DFT results

Q: What does evGW0@r2SCAN give for Br6MgTi (R-3)?
A: The theoretical minimum vertical band gap is 3.240 eV.

Q: What does PBEsol give for C2Cr3Mo2 (C2/m) (-1.2% uniaxial strain along [100])?
A: The volume per atom is 10.2 Å3/atom.

Task: estimate the vdW-DF-cx result for NbPt2SSe5 (P3m1).
Answer: near-Fermi-level density of states (DOS, window half-width ≈ 0.2 eV) 0.389 states/eV per atom

Task: estimate the LDA result for C15H10O2 (P-1) (remark: doubtful: it includes the strain energy of another functional's geometry).
Answer: heat of formation -0.17 eV/atom

Q: What does rVV10 give for C10H4N4S4 (P2_1/c) (at 2 GPa)?
A: The theoretical minimum vertical band gap is 1.355 eV.
Measurements on C10H4N4S4 (P21/c) at ambient pressure find an optical gap of 2.61 eV (powder, diffuse reflectance).

Q: What does OFR2 give for Pb3SnHgSe5 (R3m)?
A: The harmonic mean of the directional hole effective masses is 0.345 m_e.

Task: estimate the PBEsol+SOC result for Fe2NiW (P4/mmm) (-0.8% biaxial strain in the (001) plane).
Answer: magnetization M 0.42 μ_B/atom

Task: estimate the HSEsol result for MgZnS2 (P1) (P1 order).
Answer: theoretical energy band gap 3.60 eV